Calculated properties

According to DFT (PBEsol), a (10$\bar{1}$0)-oriented MgSc$_3$In$_2$ surface (space group P$\bar{3}$m1) (film thickness 12.9 Å) has a work function φ of 3.6 eV.
According to PBEsol+SOC, MgTb (space group Pm$\bar{3}$m) has an electronic density of states near the Fermi level (within about 0.4 eV) of 3.559 states/eV per atom, a maximum site-projected spin moment of 5.718 μB and a maximum absolute site-resolved orbital moment m$_{orb}$ of 1.800 μB. Experiment gives MgTb (Pm-3m) an ordered moment of 7.34 μB (for Tb, 4.2 K, neutron diffraction).
According to DFT (LDA), Pb3ZnSTe3 (space group Amm2) has a ΔE$_f$ of -0.3 eV atom⁻¹.
According to DFT (PBEsol), neutral V$_\text{O}$ (site 2 of 4) in CaNbSi$_2$O$_7$ (space group C2) (supercell size: 33 atoms, reference: pure elements) has an energy of formation of 5.2 eV.
According to DFT (r2SCAN), Co$_3$Cu (space group Pmmn) has an incompressibility of 202 GPa.
At the LDA+U level, the (101) surface of MnFe2F8 (space group I-42m) (8.7 Å film) (remark: not the ground state) shows a computed E$_{gap}$ of 1.2 eV.
According to DFT (PBEsol), N$_\text{O}$ in KAlC$_2$O$_6$ (space group R$\bar{3}$) (16.7% N doping) has a M$_{tot}$ per cell of 1 μB and a maximum site-projected spin moment of 0.418 μB.
At the DFT (r2SCAN) level, a (110)-oriented PdAgZnIn surface (space group F$\bar{4}$3m) (film thickness 4.5 Å) shows a work function φ of 4.2 eV.
At the hybrid DFT (HSE06) level, Rh$_2$Cu$_5$ (space group P$\bar{1}$) shows an electronic density of states near the Fermi level (within about 0.4 eV) of 0.522 states/eV per atom.
At the DFT (PBEsol) level, the (11-20) surface of Co4PdNi (space group P-6m2) (5.1 Å film) shows a mean nearest-neighbour distance of 2.373 angstrom, a slab thickness d between the centres of the outermost atoms of 4.262 angstrom and a minimum nearest-neighbour distance of 2.315 angstrom.
According to DFT (PBEsol), a (11$\bar{2}$0)-oriented Ba$_2$AuP surface (space group R3m) (film thickness 4.6 Å) has an E$_{surf}$ of 0.5 J/m^2.
According to PBEsol+SOC, Hf$_2$ZrPt$_3$Al$_3$ (space group Amm2) has a Voigt–Reuss–Hill shear modulus of 49.19 GPa, a polycrystalline Young's modulus (Hill) of 134.8 GPa, a Γ-point frequency of the computational cell's topmost phonon branch of 354.2 cm^-1, a Voigt-Reuss-Hill Poisson ratio ν$_{VRH}$ of 0.370, an isotropic aggregate V$_P$ of 4.465 km/s and a shear sound speed (polycrystalline) of 2.029 km/s.
At the DFT (r2SCAN) level, a (11$\bar{2}$0)-oriented Ca$_2$NCl surface (space group P6$_3$/mmc) (film thickness 3.6 Å) shows an E$_{vac}$ − E$_{VBM}$ of 2.8 eV.
At the DFT (LDA) level, a (11$\bar{2}$0)-oriented InGaNAs surface (space group R3m) (film thickness 3.7 Å) shows a computed E$_{gap}$ of 1.4 eV.
According to HSEsol, the (010) surface of Ca2RhGeSn (space group C2/m) (6.6 Å film) has a work function φ of 3.6 eV.
According to PET-OMat-S+D3(BJ) (machine-learned potential), ordered In$_{0.5}$Ga$_{0.5}$P (space group Cm) has a ΔE$_f$ of -0.3 eV atom⁻¹.
At the rSCAN level, InAl$_3$P$_2$As$_2$ (space group Cm) (remark: doubtful: it includes the strain energy of another functional's geometry) shows a ΔE$_f$ of -0.6 eV atom⁻¹.
At the HISS level, AgBiSb2Te4 (space group I4/mmm) shows an electronic density of states near the Fermi level (within about 0.4 eV) of 0.374 states/eV per atom.
According to DFT (PBEsol), neutral S$_\text{i}$ in Cu$_2$CdSnS$_3$Se (space group Cm) (supercell size: 32 atoms, reference: pure elements) has an energy of formation of 1.5 eV.
According to DFT (LDA), CoTeBr (space group Pmmn) (remark: doubtful: it includes the strain energy of another functional's geometry) has a ΔE$_f$ of -0.4 eV atom⁻¹.
According to DFT (r2SCAN), Pt$_\text{Co}$ (6-fold site) in Nb$_3$Mn$_2$Co$_7$ (space group C2/m) (1-in-21 replacement) has an a-axis lattice constant of 8.337 angstrom, a length of lattice vector b of 4.813 angstrom, a lattice parameter c of 8.365 angstrom, a doped-site bond distance d$_{avg}$, averaged over the 6 nearest neighbours of 2.450 angstrom and a change in cell volume per atom of 1.320 %.
According to r²SCAN+SOC, In substituting for Tl in Hf2TlC (space group P63/mmc) (1 in 8) has a substitution energy of -0.3 eV.
According to hybrid DFT (HSE06), monoclinic fergusonite LuNbO$_4$ has a computed widest band gap in the vicinity of the Fermi level of 5.149 eV and a computed gap between the highest occupied and lowest unoccupied levels of 5.149 eV.
According to HSE06+D3(BJ), Hf$_2$VS$_6$ (space group R$\bar{3}$) has a maximum site-projected spin moment of 1.100 μB.